Computed values

monoclinic ordered La3AsSe1.5S0.5 (space group No. 5) (at the lattice parameters of La6P2Se3S) was studied in PET-OMat-S (machine-learned potential) (remark: without LO-TO splitting), where its highest zone-center phonon frequency equals 228 cm-1.
Within r²SCAN, monoclinic InZn4Al2 (space group No. 12) (remark: without LO-TO splitting) is found to have a highest zone-center phonon frequency of 372 cm-1.
SrBiAsO6 (space group P312) (-2.4% biaxial strain in the (0001) plane) was studied in PET-OMAD-S (machine-learned potential) (remark: without LO-TO splitting), where its highest zone-center phonon frequency equals 649 cm-1.
monoclinic ordered Ga0.5Al0.5BP2 (space group No. 6) ((100) in-plane biaxial strain of -0.8%) was studied in r²SCAN (remark: without LO-TO splitting), where its highest zone-center phonon frequency equals 731 cm-1.
Within GGA-PBEsol, orthorhombic ordered SrSe0.8Te0.2 (space group No. 71) (+3.6% strain applied along the [001] axis) (remark: without LO-TO splitting) is found to have a highest zone-center phonon frequency of 174 cm-1.
trigonal ordered Ba0.5Sr0.5ZnIn (space group No. 164) was studied in PET-OMat-S (machine-learned potential) (remark: without LO-TO splitting), where its highest zone-center phonon frequency equals 138 cm-1.
Within GGA-PBEsol, tetragonal Ti2CuAs4 (space group No. 115) (remark: without LO-TO splitting) is found to have a highest zone-center phonon frequency of 267 cm-1.
tetragonal Ni2AuCu3 (space group No. 123) was studied in MACE-MPA-0 (machine-learned potential) (remark: without LO-TO splitting), where its highest zone-center phonon frequency equals 230 cm-1.
Within GGA-PBEsol, orthorhombic Cu2SnS3 (space group No. 44) ((001) in-plane biaxial strain of -1%) (remark: without LO-TO splitting) is found to have a highest zone-center phonon frequency of 345 cm-1.
Within GGA-PBEsol, MgGeTeO6 (space group P312) (remark: without LO-TO splitting) is found to have a highest zone-center phonon frequency of 685 cm-1.
Within GGA-PBEsol, trigonal RbScGeCl6 (space group No. 149) ((10-10) in-plane biaxial strain of -2.25%) (remark: without LO-TO splitting) is found to have a highest zone-center phonon frequency of 307 cm-1.
Within PET-OMat-S (machine-learned potential), orthorhombic CoPtSi2 (space group No. 26) (remark: without LO-TO splitting) is found to have a highest zone-center phonon frequency of 408 cm-1.
When LaNbO4 (monoclinic fergusonite, C2/c) is measured, the highest zone-centre phonon is 803.4 cm⁻¹ (powder, 300 K, Raman spectroscopy). Within GGA-PBEsol, monoclinic LaNbO4 (space group No. 13) (remark: without LO-TO splitting) is found to have a highest zone-center phonon frequency of 775 cm-1.
Within r²SCAN, orthorhombic ordered Ga0.75Al0.25P0.25Sb0.75 (space group No. 38) (at the lattice parameters of Ga3AlPAs3) (remark: without LO-TO splitting) is found to have a highest zone-center phonon frequency of 435 cm-1.
Within HSE06+D3, NbSe2Br2 (space group C2/m) (remark: without LO-TO splitting) is found to have a highest zone-center phonon frequency of 361 cm-1.
Within PET-OMat-S (machine-learned potential), tetragonal RbZn4P2As (space group No. 123) (remark: without LO-TO splitting) is found to have a highest zone-center phonon frequency of 301 cm-1.
cubic ScZrRuPt (space group No. 216) ((001) in-plane biaxial strain of -1%) was studied in GGA-PBEsol (remark: without LO-TO splitting), where its highest zone-center phonon frequency equals 252 cm-1.
Within MACE-MPA-0 (machine-learned potential), hexagonal TaRuCo (space group No. 194) (+1.5% strain applied along the [0001] axis) (remark: without LO-TO splitting) is found to have a highest zone-center phonon frequency of 234 cm-1.
Within PET-OMat-S (machine-learned potential), rhombohedral Ti2Pt2PbSi (space group No. 160) (remark: without LO-TO splitting) is found to have a highest zone-center phonon frequency of 323 cm-1.
Within r²SCAN, trigonal W2VSi2C5 (space group No. 156) (remark: without LO-TO splitting) is found to have a highest zone-center phonon frequency of 797 cm-1.
Within r2SCAN+D3(BJ), rhombohedral Hf3S2SeTe3 (space group No. 146) ((0001) in-plane biaxial strain of -2%) (remark: without LO-TO splitting) is found to have a highest zone-center phonon frequency of 291 cm-1.
Ca2ZrSnN4 (space group P2/m) (at 2 GPa) was studied in GGA-PBEsol (remark: without LO-TO splitting), where its highest zone-center phonon frequency equals 615 cm-1.
monoclinic SrAu2GeS2Se2 (space group No. 5) (at the lattice parameters of SrAg2GeS2Se2) was studied in GGA-PBEsol (remark: without LO-TO splitting), where its highest zone-center phonon frequency equals 365 cm-1.
Within r²SCAN, monoclinic InGaBAs3 (space group No. 8) (remark: without LO-TO splitting) is found to have a highest zone-center phonon frequency of 597 cm-1.